First-principles data

VASP (PBE, one k-point) run on tellurium in 2-micron silicon with a doping level of 1E15/cm³ finished: first trap energy level (ET − EV) = 0.506 eV, conduction band edge minus last level energy = 0.382 eV, log10 of the current density in the dark = -16.6 A/cm²
DFT-PBE run on hexagonal BaCu₂ [P6/mmm, no. 191], (101̄2) slab finished: surface energy σ = 0.65 J m-2
r2SCAN+rVV10 run on rhombohedral Mg₂PtTe [R3̄m, no. 166], (101̄7) slab finished: workfunction = 4.49 eV
learned potential, on a structure that it relaxed and DFT didn't run on tetragonal HfGeAs [P4/nmm, no. 129], (001) slab finished: H adsorption energy from a machine-learned potential (structure relaxed with the same potential) = -0.30 eV, ΔE_ads of OH (ML potential for both geometry optimisation and energy) = 0.25 eV, adsorption energy difference E_ads(H) − E_ads(OH) from MLIP relaxations = -0.55 eV
DFT-HSE06 run on monoclinic RbNbB₂O₆ [Cm, no. 8] finished: calculated Eg (direct) = 5.94 eV
Our DFT code (PBEsol) run on SiO2: α-quartz with 1 C and 2 H added, in charge state +2, structure ea270c finished: E − E_initial = -0.28 eV
DFT-r2SCAN run on orthorhombic LaPd [Cmcm, no. 63] finished: mean atomic volume = 25.6 Å3/atom
DFT-r2SCAN run on tetragonal ScCu₂ [I4/mmm, no. 139], (103) slab finished: workfunction = 3.87 eV
r2SCAN+rVV10 run on orthorhombic TlOCl [Pmmn, no. 59], (001) slab finished: semilocal IP = 7.72 eV, CBM depth below vacuum (semi-local functional) = 6.58 eV
DFT-r2SCAN run on Cs2W2O7 [C2/c] finished: density = 5.07 g cm⁻³, E_hull (compound itself excluded from the hull) = 62 meV per atom, cohesive energy Ec = 5.71 eV/atom
DFT-r2SCAN run on tetragonal NaGa₄ [I4/mmm, no. 139], (112) slab finished: workfunction = 3.90 eV
DFT-PBE run on Pa3Si [Pm-3m], (211) surface finished: surface energy σ = 1.67 J m-2
VASP (PBEsol with hybrid band edges) run on InSe grown in a hydrogen ambient (10^0 bar, 650 °C, anion share 1) with Be at a doping level of 10^18.22 cm⁻³ finished: log10 of the free hole concentration p in cm⁻³ = 14.07
DFT-PBEsol run on Zr2Rh2Pb [P4/mbm] finished: E_f = -0.65 eV/atom
DFT-PBE run on SrAu2 [Imma] finished: mean atomic volume = 25.5 Å3/atom [measured: volume = 24.15 Å³/atom (diffraction)]
VASP (PBEsol) run on SnS, doped with 10^17.6 cm⁻³ Na, grown at 295 °C with anion share 1 and 10^−2.5 bar of hydrogen, annealed at 275 °C (remark: hydrogen from H2 or its compound with the anion, whichever gives it the lower chemical potential; an upper limit) finished: log10 of the compensating charge density in cm⁻³ = 12